DFT results

[DFT-HSE06] dicobalt silicide (space group Fm-3m, no. 225): volume per atom = 11.8 A^3/atom [observed: Co2Si (Pnma): volume 10.89 Å³/atom (diffraction)]
[PET-OMAD-S (machine-learned potential)] RuScK2O6 (space group Fm-3m, no. 225): volume per atom = 12.4 A^3/atom
[DFT (LDA)] GaInTe3 (space group P21/m, no. 11): volume per atom = 32.2 A^3/atom
[DFT-HSE06] AlO (space group I4/mmm): volume per atom = 12.7 A^3/atom
[DFT-r2SCAN] Ag5Hf (space group P4/mmm, no. 123), biaxial ε∥ = +2%, (001) plane: volume per atom = 18.1 A^3/atom
[DFT-HSE06] WVNb (space group P-3m1, no. 164): volume per atom = 15.5 A^3/atom
[DFT-PBEsol] Hf2Si3C4Ge (space group R3m), at 6 GPa: volume per atom = 13.6 A^3/atom
[DFT-PBEsol] Lu5YO9 (space group P31m): volume per atom = 12.6 A^3/atom
[PET-MAD-S 1.6 (machine-learned potential)] BaScMg (space group Imma): volume per atom = 34.5 A^3/atom
[DFT (LDA)] Si5C (space group Imm2, no. 44), pressurized to 1.5 GPa: volume per atom = 15.8 A^3/atom
[DFT-HSE06] Ca6SeTeS4 (space group C2, no. 5): volume per atom = 25.2 A^3/atom
[DFT-r2SCAN] NbTaCa4As6 (space group C2, no. 5): volume per atom = 28.1 A^3/atom
[HSEsol] CaCo2Si2 (space group I4/mmm): volume per atom = 14.3 A^3/atom
[GAM] AuCaSb (space group P63mc, no. 186), -1.2% strain applied along the [1-100] axis (remark: doubtful: this method may have relaxed the cell to another structure than the given one): volume per atom = 27.2 A^3/atom [observed: unstrained AuCaSb (P63/mmc): volume 23.85 Å³/atom (diffraction)]
[GFN1-xTB (tight binding)] Si3C2 (space group Cm, no. 8), biaxial ε∥ = -0.8%, (001) plane: volume per atom = 12.8 A^3/atom
[DFT-r2SCAN] CoNbSi (space group F-43m, no. 216), +4.5% strain applied along the [111] axis: volume per atom = 14.9 A^3/atom
[DFT-PBEsol] aluminum arsenide: volume per atom = 22.8 A^3/atom [observed: volume 22.67 Å³/atom (diffraction)]
[r2SCAN+D3(BJ)] rubidium hydrosulfide (space group R3m, no. 160), pressurized to 3 GPa: volume per atom = 21.4 A^3/atom
[DFT-r2SCAN] Al3Zn3Cu3NiCo2 (space group Cmm2, no. 35): volume per atom = 12.2 A^3/atom
[DFT (LDA)] ordered Sc0.5Al0.5N (space group Cmmm, no. 65): volume per atom = 12.5 A^3/atom
[DFT-r2SCAN] CdPbSeTe (space group P3m1): volume per atom = 36.9 A^3/atom
[DFT-r2SCAN] Mg4Si3GeN8 (space group P1, no. 1), +1.2% strain applied along the [010] axis: volume per atom = 10.9 A^3/atom
[DFT-r2SCAN] Zn3V (space group P63/mmc, no. 194): volume per atom = 13.8 A^3/atom [observed: Zn3V (Pm-3m): volume 14.24 Å³/atom (diffraction)]
[r2SCAN+rVV10] NbWMoS6 (space group Cm): volume per atom = 18.4 A^3/atom